Simulation summary

With r²SCANh, we obtain for W3Lu2O12 (space group C2/c, #15) a V/N of 12.9 A^3/atom. With r²SCAN, we obtain for RhGa3 (space group Cmcm) a V/N of 15.6 A^3/atom. Experimentally, RhGa3 (Cmc21) has a volume of 15.56 Å³/atom (diffraction). Calculations on PdCoH2 (space group C2/m, #12) with r²SCAN yield a V/N of 8.3 A^3/atom. Calculations on AlFe3LiSi3N8 (space group P-4, #81) with r²SCAN yield a V/N of 10.2 A^3/atom. Calculations on TaAlSrBaO6 (space group F-43m, #216) with HSE yield a V/N of 12.2 A^3/atom. Calculations on BaSrZnMoO6 (space group F-43m) with GGA-PBEsol yield a V/N of 12.7 A^3/atom. With r²SCAN, we obtain for V2Ca2O7 (space group Ima2, #46) a V/N of 11.6 A^3/atom. Calculations on TiSn3O8 (space group Immm) with HSE yield a V/N of 11.6 A^3/atom. With r²SCAN+rVV10, we obtain for InSiPSe (space group P63mc, #186) a V/N of 24.6 A^3/atom. Calculations on Cu3VO6 (space group Cmc21) with r²SCAN+U yield a V/N of 12.5 A^3/atom. Calculations on TaDyN2 (space group Pnma, #62) with r²SCAN yield a V/N of 12.5 A^3/atom. With r²SCAN, we obtain for InAuNb6 (space group Pmna, #53) a V/N of 18.2 A^3/atom. Calculations on orthorhombic RuTe2 with r²SCAN yield a V/N of 23.1 A^3/atom. In the lab, it shows a volume of 22.66 Å³/atom (diffraction). With r²SCAN+rVV10, we obtain for Bi4Te (space group P3m1, #156) a V/N of 35.1 A^3/atom. With r²SCAN, we obtain for MgLi5N4 (space group P4/m, #83) a V/N of 8.7 A^3/atom. Calculations on PdPo7O16 (space group P1, #1) with r²SCAN yield a V/N of 14.2 A^3/atom. With r²SCAN, we obtain for BeTbGe (space group P63/mmc, #194) a V/N of 18.1 A^3/atom. Calculations on Li2C2O4 (space group P21/c, #14) with r²SCAN yield a V/N of 9.3 A^3/atom. Calculations on Be2SiS4 (space group I-42m, #121) with r²SCAN+rVV10 yield a V/N of 16.9 A^3/atom. With r²SCAN, we obtain for AlCuSi2As4 (space group Pc, #7) a V/N of 21.1 A^3/atom. With r²SCAN, we obtain for Be3SiAs2Te2 (space group P-4m2, #115) a V/N of 20.6 A^3/atom. With r²SCAN+rVV10, we obtain for Ru3MgB4 (space group P63/m, #176) a V/N of 10.1 A^3/atom. With r²SCAN+rVV10, we obtain for Ta3RhAlScO6F12 (space group P3, #143) a V/N of 12.8 A^3/atom. Calculations on IrPt2Te4 (space group R-3m, #166) with r²SCAN+rVV10 yield a V/N of 23.4 A^3/atom.